* Ba2PbTe3 [P-3m1]: r²SCAN0 calculated smallest direct gap 3.162 eV
* CdZrN2 [I4_1/amd]: BEEF-vdW calculated smallest direct gap 1.423 eV
* In2Al5P3As4 [R3m], at 2 GPa: SCAN calculated smallest direct gap 1.525 eV
* CHN5O3 [Cc]: PBE0 calculated smallest direct gap 5.645 eV
* Pb4GaTaO8 [Cmmm], pressure: 2 GPa: DFT-r2SCAN calculated smallest direct gap 2.130 eV
* C10H4F2O2S [Pnma]: r²SCAN+rVV10 calculated smallest direct gap 3.785 eV
* Cd5SeTe4 [I-4], shear strain of +6.75% between the [110] and [001] directions: DFT (LDA) calculated smallest direct gap 0.224 eV [observed: unstrained Cd5SeTe4 (alloy, F-43m): band gap 1.43 eV (photoluminescence)]
* C16H11ClO [P1], biaxial ε∥ = -1%, (001) plane: HSE06+D3(BJ) calculated smallest direct gap 3.037 eV, hole mass (harmonic mean over directions) 2.443 m_e
* Bi2Ga2Te3S3 [Pm]: sX-LDA calculated smallest direct gap 0.536 eV
* ScBi3Se4Te2 [Cm]: B3LYP calculated smallest direct gap 1.439 eV
* cubic perovskite lead titanate: GW (G₀W₀@r²SCAN) calculated smallest direct gap 3.179 eV, median energy of the optical transitions 7.111 eV
* Ga2AlPSe3 [Cm]: DFT-r2SCAN calculated smallest direct gap 1.029 eV
* Ba2Ca2As2O [I4/mmm]: DFT-HSE06 calculated smallest direct gap 1.167 eV
* beta-acetonitrile (C2H3N), pressure: 1 GPa: HSE06+D3 calculated smallest direct gap 8.231 eV, hole mass (harmonic mean over directions) 1.724 m_e
* 87R-SiC [R3m], +2.4% biaxial strain in the (0001) plane, other dimensions held: mBEEF calculated smallest direct gap 3.591 eV [observed: unstrained SiC (3C, F-43m): smallest direct gap 5.8 eV (X5v-X1c critical point transition, assigned with band calculation, reflectivity)]
* Sr3Sc4O9 [R3]: DFT-PBEsol calculated smallest direct gap 3.612 eV
* tribromofluoromethane (CBr3F) [Pnma], pressure: 3 GPa: DD-RSH-CAM calculated smallest direct gap 6.062 eV
* K2InScI6 [R3]: vdW-DF-C09 calculated smallest direct gap 2.062 eV
* Ba9Ge4O [I4/m], uniaxial strain ∥ [001]: +1%: DFT-r2SCAN calculated smallest direct gap 0.414 eV
* rutile SnO2 [P42/mnm], -3% biaxial strain in the (100) plane: B3LYP calculated smallest direct gap 3.608 eV [observed: unstrained SnO2 (P42/mnm): band gap 3.6 eV (300 K, optical)]
* SnGeO3 [R-3]: PBEsol0 calculated smallest direct gap 4.578 eV
* rubidium lithium molybdate (RbLiMoO4) [P31c]: DFT-HSE06 calculated smallest direct gap 6.274 eV
* CaIn2SiO6 [Cc]: r²SCAN0 calculated smallest direct gap 4.858 eV
* In2Ga3Al2Sb7 [R3m]: DFT-HSE06 calculated smallest direct gap 0.543 eV